Computed values

| Formula | Symmetry | Case | experiment | Method | Volume [Å³/atom] |
|---|---|---|---|---|---|
| cubic ordered Ga0.5Al0.5 | Pm-3m | - | - | PBEsol | 17.4 |
| HfSn3O8 | P2/m | +1.2% biaxial strain in the (001) plane | - | PBEsol | 12.4 |
| CdPbPCl | P3m1 | - | - | rev-vdW-DF2 | 25.4 |
| orthorhombic NbLaBa2O6 | Amm2 | at p = 7.5 GPa | NbLaBa2O6 (C2/m) at ambient pressure: volume 15.61 Å³/atom (300 K, diffraction) | r²SCAN | 16.3 |
| tetragonal Cu3YBa2O8 | P4/mmm | at p = 4 GPa | - | MACE-MPA-0 (machine-learned potential) | 12.5 |
| ZnSnN2 | P-6m2 | - | - | optB88-vdW | 15.6 |
| Sc3Zn2InO8 | Cm | +1.5% biaxial strain in the (010) plane | - | PBE | 13.1 |
| cubic Mn2CrSi | Fm-3m | - | - | PET-OMat-S (machine-learned potential) | 11.1 |
| D022 TaNi3 | I4/mmm | - | volume 12.26 Å³/atom (diffraction) | PBE | 12.4 |
| Nb2WMoO8 | Cmm2 | - | - | PBE | 11.6 |
| cubic TiBaO3 | - | -3% (110) biaxial strain | unstrained TiBaO3 (Pm-3m): volume 12.89 Å³/atom (diffraction) | PBEsol | 12.1 |
| orthorhombic NbTiSi4 | Amm2 | uniaxially strained by +3% along [001] | - | PBEsol | 14.5 |
| rocksalt CsCl | - | at p = 4 GPa | CsCl (Fm-3m) at ambient pressure: volume 43.24 Å³/atom (diffraction) | r²SCAN | 36.0 |
| trigonal Mg2CaSb2 | P-3m1 | - | volume 28.51 Å³/atom (diffraction) | PBE | 28.9 |
| cubic Co2NiS4 | Fd-3m | uniaxially strained by -1.5% along [001] | - | PBEsol | 13.8 |
| orthorhombic NbYO4 | Cmmm | at p = 5 GPa | NbYO4 (C2/c) at ambient pressure: volume 12.22 Å³/atom (diffraction) | PBE | 13.1 |